Calculated properties

TASK gives layered LiCoO2 (R-3m) a calculated band gap of 1.8 eV.
LDA (VWN) predicts that TaNbAs₂ (Imm2, No. 44) ((001) biaxial strain, ε = -0.5%) has a calculated band gap of 0.0 eV.
HSE predicts that K₅Cl₄I (R3̄m, No. 166) (pressure: 2 GPa) has a calculated band gap of 4.9 eV.
r2SCAN+rVV10 predicts that MgCdPb2O4 (P4mm) has a calculated band gap of 1.5 eV.
PBEsol+D3(BJ) predicts that SrPbAsI (Pmm2, No. 25) (remark: doubtful: the gap is so narrow that the bands may be crossed or inverted) has a calculated band gap of 0.1 eV.
GGA-PBE predicts that a sheet of Bi2Se2Te (-2% biaxial strain in its plane) has a calculated band gap of 1.2 eV.
GW (G₀W₀@PBE) predicts that wurtzite ZnSe (P6₃mc, No. 186) (+1% uniaxial strain parallel to [0001]) has a calculated band gap of 2.4 eV. Experimentally, unstrained ZnSe (wurtzite, P63mc) has a band gap of 2.8 eV (0 K, direct).
RPBE gives In₂CTe (R3̄m, No. 166) (pressure: 1.5 GPa) a calculated band gap of 0.0 eV.
HSE06@PBE predicts that In₃Al₃AsSb₅ (Pmm2, No. 25) ((001) biaxial strain, ε = +2%) has a calculated band gap of 0.9 eV.
GGA-PBE gives InGaAlN3 (Cm) (+2.4% biaxial strain in the (010) plane, other dimensions held) a calculated band gap of 0.8 eV.
HSEsol predicts that alpha-quartz SiO₂ (P3₁21, No. 152) has a calculated band gap of 7.4 eV. Experiment gives SiO2 (P3121) an optical gap of 8.5 eV (the onset of absorption, not the exciton's peak, at 80 K, by optical absorption, on a single crystal).
r²SCAN gives Ag3IBr2 (P-3m1) a calculated band gap of 1.2 eV.